r²SCAN gives Tl$_{4}$CsBrCl$_{4}$ (P-3m1) a calculated minimum vertical gap between the valence and conduction bands of 3.02 eV.
GGA-PBEsol predicts that AgIO$_{3}$ (Pna2$_{1}$) has a calculated minimum vertical gap between the valence and conduction bands of 1.85 eV. As measured, AgIO3 (Pca21) has a band gap of 3.4 eV (approximate value).
r²SCAN predicts that CrSO$_{4}$F (I-4) has a calculated minimum vertical gap between the valence and conduction bands of 2.56 eV.
HSE predicts that HfAsPS2 (P3m1) has a calculated minimum vertical gap between the valence and conduction bands of 1.53 eV.
HSE gives BaAg$_{2}$SiSe$_{4}$ (I-42m) a calculated minimum vertical gap between the valence and conduction bands of 1.93 eV.
r²SCAN predicts that PTeO3F3 (Cc) has a calculated minimum vertical gap between the valence and conduction bands of 5.39 eV.
HSE predicts that SrGaSiH (P63mc) has a calculated minimum vertical gap between the valence and conduction bands of 1.07 eV.
HSE predicts that ZrNCl (P213) has a calculated minimum vertical gap between the valence and conduction bands of 4.08 eV. Experiment gives ZrNCl (R-3m) a smallest direct gap of 3.4 eV (at an unstated temperature, by optical absorption).
r²SCAN predicts that KCs$_{4}$Br$_{5}$ (R-3m) has a calculated minimum vertical gap between the valence and conduction bands of 4.86 eV.
HSE06+D3 predicts that Hg$_{3}$S$_{2}$ (C2/c) has a calculated minimum vertical gap between the valence and conduction bands of 1.64 eV, a calculated band gap including spin-orbit coupling of 1.11 eV, a density of 9.35 g/cm^3 and a formation energy with respect to competing phases of 30 meV atom⁻¹.
HSE predicts that CaLi$_{3}$F$_{5}$ (Cmcm) has a calculated minimum vertical gap between the valence and conduction bands of 9.44 eV.
r²SCAN predicts that BeLi$_{2}$O$_{2}$ (I-42d) has a calculated minimum vertical gap between the valence and conduction bands of 7.44 eV.